Ta2Nb3CN4 (space group Amm2) was studied in PET-OMat-S (machine-learned potential), where its B0 equals 314 GPa. Within DFT (r2SCAN), ScGa (space group Pm-3m, no. 221) is found to have a B0 of 86 GPa. MgZnSe2 (space group P3m1) was studied in PET-MAD-S 1.6 (machine-learned potential), where its B0 equals 53 GPa. ordered In0.25Ga0.75S (space group P3m1, no. 156) was studied in PET-OMat-S+D3(BJ) (machine-learned potential), where its B0 equals 32 GPa. ordered InP0.5As0.5 (space group P3m1, no. 156) was studied in DFT (PBEsol), where its B0 equals 57 GPa. Ce2FeAlO6 (space group P4/mmm, no. 123) was studied in PET-OMat-S (machine-learned potential), where its B0 equals 110 GPa. Within PET-OMat-S (machine-learned potential), Pr2NiTiO6 (space group Fm-3m) is found to have a B0 of 172 GPa. ordered Sc0.8Al0.2N (space group R-3m, no. 166) was studied in MACE-MPA-0 (machine-learned potential), where its B0 equals 209 GPa. PbSiGe2 (space group P1, no. 1) (P1 chemical order, 58% hetero-pairs) was studied in PET-OMat-S (machine-learned potential), where its B0 equals 48 GPa. Within DFT (PBEsol), Au (space group Fm-3m) is found to have a B0 of 177 GPa. As measured, Au (Fm-3m) has a bulk modulus of 166 GPa (fcc). Within PET-OMat-S (machine-learned potential), Co3NiFe8 (space group Pm-3m, no. 221) is found to have a B0 of 132 GPa. ordered Sc0.5In0.5N (space group P4/mmm, no. 123) was studied in DFT (PBE), where its B0 equals 180 GPa. Within DFT (PBE), geikielite (MgTiO3) (space group R-3, no. 148) is found to have a B0 of 160 GPa. As measured, it has a bulk modulus of 161 GPa (single crystal, high-pressure single-crystal X-ray diffraction). Within MACE-MPA-0 (machine-learned potential), SnSrTi2O6 (space group Fm-3m) is found to have a B0 of 183 GPa. ordered AlP0.6As0.4 (space group R3m, no. 160) was studied in DFT (PBE), where its B0 equals 76 GPa. Within GFN1-xTB (tight binding), hexagonal close-packed Ti is found to have a B0 of 152 GPa. Experiment gives it a bulk modulus of 110 GPa (hcp).